First-principles data

Formula; Space group; Theory; Formation energy [eV atom⁻¹]; expt.
Ti3Se4; P63/m; r2SCAN+rVV10; -1.37; -
β-diniobium nitride; P-31m, trigonal; GGA-PBEsol; -1.07; formation enthalpy = -255.6 kJ/mol (298.15 K, combustion bomb calorimetry)
nordenskiöldine (CaSn(BO₃)₂); -; r²SCAN; -2.63; -
C₃S₈; P-1, triclinic; r2SCAN+rVV10; 0.23; -
Rh₃₁Sn; Pm-3m, cubic; r²SCAN; -0.02; -
Y3Ni5Al19; Cmcm; r²SCAN; -0.53; -
Bi3GaO6; Cmc21; HSE; -1.27; -
Ba₃Y₂F₁₂; P4/mbm, tetragonal; r²SCAN; -4.33; -